compound; symmetry; system; observed; functional; remark; result
BaFe2TiO6; No. 146; -1% uniaxial strain along [0001]; -; SCAN; doubtful; mean electron effective mass 5.31 electron masses
SrGaGeH; P3m1; -1% biaxial strain in the (10-10) plane; -; PBEsol; without LO-TO splitting; highest zone-center phonon frequency 1106 cm⁻¹
In6P5As; C222; -2.4% biaxial strain in the (001) plane, other dimensions held; -; PET-MAD-S 1.6 (machine-learned potential); without LO-TO splitting; highest zone-center phonon frequency 347 cm⁻¹
CuBiH4; Cmmm; at 2 GPa; -; PBE+D3(BJ); -; density of states within about 0.2 eV of the Fermi level 0.231 states/eV per atom
InGaO3; R32; +2.4% biaxial strain in the (0001) plane, other dimensions held; -; PBE; -; mean in-plane stress, positive in tension 9.452 GPa
half-Heusler TiPtSn; -; -1.5% biaxial strain in the (001) plane; -; CHGNet 0.3.0 (machine-learned potential); -; "energy relative to the unstrained cell 1.090 meV/atom; mean in-plane stress, positive in tension -0.672 GPa"
Eu4CoSn; F-43m; -; -; PBE+U; -; largest spin moment on one atom 6.860 μB
Ba2ZrSnO6; P4/mmm; P4/mmm order with 33% unlike pairs; -; PBE; -; volume 15 Å³ per atom
Bi2FeAlO6; No. 25; -; -; r2SCAN+rVV10; "not the ground state; doubtful"; hole mass (harmonic mean over directions) 3.397 m_e
copper(I) tetrabromoaluminate (CuAlBr4); No. 12; -; CuAlBr4 (P-42c): volume = 29.04 Å³/atom (293 K, diffraction); MACE-MPA-0+D3(BJ) (machine-learned potential); -; volume 25 Å³ per atom
rock-salt strontia; -; -; smallest direct gap = 5.79 eV (at X, at an unstated temperature, by optical measurements, on a single crystal); GW (G0W0@PBE); -; computed smallest direct gap 4.969 eV
Mg8S4Se3Te; No. 156; +2.25% biaxial strain in the (0001) plane, other dimensions held; -; LDA; -; mean electron effective mass 0.19 electron masses
CaF2-type nickel disilicide; -; +3% biaxial strain in the (001) plane, other dimensions held; -; PBE; -; lowest optical phonon at the zone centre (negative if imaginary) 259.9 cm⁻¹
vanadium disulfide (VS2); No. 164; +3.6% biaxial strain in the (0001) plane; -; LDA; -; lowest optical phonon at the zone centre (negative if imaginary) 221.9 cm⁻¹
RuCuAl4; P4/mmm; +0.75% biaxial strain in the (110) plane; -; PET-OMAD-S (machine-learned potential); -; "energy relative to the unstrained cell 1.211 meV/atom; mean in-plane stress, positive in tension 1.498 GPa"
NbTi; No. 221; -; -; PBEsol; -; volume 17 Å³ per atom
Hf3W3Sb2; No. 155; -; -; LDA; doubtful: it includes the strain energy of another functional's geometry; formation energy 0.0 eV per atom
CsLaNi4As4; No. 12; -; -; rSCAN; -; volume 20 Å³ per atom
Nb3VO8; No. 65; -; -; PBEsol; not the ground state; "density of states within about 0.4 eV of the Fermi level 0.474 states/eV per atom; spin polarisation near the Fermi level 27.80 %; largest spin moment on one atom 1.436 μB"
La2RuAlO6; No. 123; at 16 GPa; -; LDA; -; "lattice constant a 5.313 Å; lattice constant c 3.710 Å; density 7.958 g/cm³; mean distance to the nearest neighbour 1.988 Å; shortest distance from O to its first shell of neighbours 1.806 Å; longest distance from O to its first shell of neighbours 1.951 Å"
Sc2GaN3; No. 164; -2.4% uniaxial strain along [11-20]; -; LDA; without LO-TO splitting; highest zone-center phonon frequency 679 cm⁻¹
Li2GaAlO4; No. 12; -; -; HSE06@PBE; -; computed band gap 6.6 eV
Cu2AgAl; No. 225; -; -; MACE-MPA-0 (machine-learned potential); -; volume 14 Å³ per atom
Ir3CoAl6; No. 156; -; -; r²SCAN; -; density of states within about 0.2 eV of the Fermi level 0.546 states/eV per atom
InGaAlAs3; No. 44; -; -; GW (G0W0@PBE); -; computed smallest direct gap 0.970 eV
BaCaZr2O6; P4/mmm; -; -; rigid-ion Morse (force field); -; volume 14 Å³ per atom
Ni3Fe; No. 225; -; Ni3Fe (Pm-3m): ordered moment = 3 μB (for Fe, ordered alloy, approximate value, neutron scattering); r²SCAN; -; "mean Fermi velocity 2.677 10⁵ m/s; largest spin moment on one atom 3.072 μB"
TaMo3; No. 123; -; -; AM05; doubtful: it includes the strain energy of another functional's geometry; energy relative to the Fm-3m order -9.283 meV/atom
ZrTi2MoSi8; No. 21; -1.2% uniaxial strain along [001]; -; SevenNet-0 (machine-learned potential); -; "energy relative to the unstrained cell 0.976 meV/atom; uniaxial stress, positive in tension -1.839 GPa"
NiSiAs; No. 216; -; -; LDA; without LO-TO splitting; highest zone-center phonon frequency 233 cm⁻¹
C14 ScOs2; -; +1.5% uniaxial strain along [1-100], other dimensions held; -; r²SCAN; doubtful: the k-mesh, or the interpolation on it, may be too coarse; "energy relative to the unstrained cell 4.055 meV/atom; uniaxial stress, positive in tension 4.918 GPa"
LiInCl2; No. 166; at 9 GPa; -; r²SCAN; -; volume 18 Å³ per atom